## NaCl-type PaAs
r2SCAN+rVV10 results
formation enthalpy: -1.19 eV per atom

## tetragonal Ni11Ge2Se4 in P-4m2, no. 115
r2SCAN+rVV10 results
formation enthalpy: -0.27 eV per atom

## cubic Ne63Br in Fm-3m, no. 225
rev-vdW-DF2 results
formation enthalpy: -0.01 eV per atom

## Li4GaGe in P6/mmm
DFT (r2SCAN) results
formation enthalpy: -0.33 eV per atom

## orthorhombic BaPtGe2 in Cmcm, no. 63
DFT (r2SCAN) results
formation enthalpy: -0.77 eV per atom

## NdNiAl in P-62m
DFT (r2SCAN) results
formation enthalpy: -0.51 eV per atom

## LaPd2Ga3 in P6/mmm
DFT (r2SCAN) results
formation enthalpy: -0.80 eV per atom

## CsCl-type LaZn in Pm-3m, no. 221
DFT (r2SCAN) results
formation enthalpy: -0.33 eV per atom
observed: formation enthalpy -59.99 kJ/mol (powder, 298 K, solution calorimetry in liquid tin)

## CeCuGe2 in Cmcm
DFT (r2SCAN) results
formation enthalpy: -0.62 eV per atom

## cubic scandia
PBE0 results
formation enthalpy: -3.75 eV per atom
observed: formation enthalpy -1918.8 kJ/mol (298 K)

## tetragonal Sr5Si2P in I4/mcm, no. 140
DFT (r2SCAN) results
formation enthalpy: -0.69 eV per atom

## triclinic Cu23MnO24 in P-1, no. 2
r2SCAN+U results
formation enthalpy: -0.85 eV per atom

## D022-scandium trialuminide in I4/mmm, no. 139
r2SCAN+rVV10 results
formation enthalpy: -0.38 eV per atom
observed: ScAl3 (L12 ordered cubic, Pm-3m): formation enthalpy -174 kJ/mol, or -0.451 eV/atom (300 K)

## Y3C2 in P-3m1
optB86b-vdW results
formation enthalpy: -0.38 eV per atom

## rhombohedral Hf4N3 in R3m, no. 160
r2SCAN+rVV10 results
formation enthalpy: -1.72 eV per atom

## trigonal V2Ru3Be in P-3m1, no. 164
DFT (r2SCAN) results
formation enthalpy: -0.46 eV per atom

## monoclinic TiTa2Se7 in C2/m, no. 12
r2SCAN+D4 results
formation enthalpy: -0.94 eV per atom

## tetragonal MgGeP2 (magnesium germanium phosphide) in I-42d, no. 122
r2SCANh results
formation enthalpy: -0.41 eV per atom

## orthorhombic CaZnO2 in Pnma, no. 62
DFT (r2SCAN) results
formation enthalpy: -2.40 eV per atom

## Sb2AsSe in Cm
r2SCAN+rVV10 results
formation enthalpy: -0.01 eV per atom

## Ac5Ir2O12 in C2/m
DFT (r2SCAN) results
formation enthalpy: -2.77 eV per atom

## orthorhombic Ti5Co in Cmcm, no. 63
DFT (r2SCAN) results
formation enthalpy: -0.04 eV per atom

## Cu3NbSe2S2 in Cmm2
HSE06+D3 results
formation enthalpy: -0.58 eV per atom

## cubic Y4RuIn in F-43m, no. 216
DFT (r2SCAN) results
formation enthalpy: -0.43 eV per atom

## triclinic Zr7V(P2O7)8 in P-1, no. 2
PBE0 results
formation enthalpy: -2.74 eV per atom

## Li3DyPd8Sn4 in Pm-3m
DFT (r2SCAN) results
formation enthalpy: -0.67 eV per atom

## trigonal LaHfSbO6 in P312, no. 149
r2SCAN+rVV10 results
formation enthalpy: -3.00 eV per atom

## monoclinic CrGa31Sb24As8 in Cm, no. 8
r2SCAN+rVV10 results
formation enthalpy: -0.23 eV per atom

## cubic RhPtBeZn in F-43m, no. 216
DFT (r2SCAN) results
formation enthalpy: -0.60 eV per atom

## monoclinic Na2MnSnO4 in P2/m, no. 10
r2SCAN+U results
formation enthalpy: -1.98 eV per atom

## D03 Fe3Co in Fm-3m, no. 225
DFT (r2SCAN) results
formation enthalpy: -0.11 eV per atom

## cubic La12Ni6Ge in Im-3, no. 204
DFT (r2SCAN) results
formation enthalpy: -0.29 eV per atom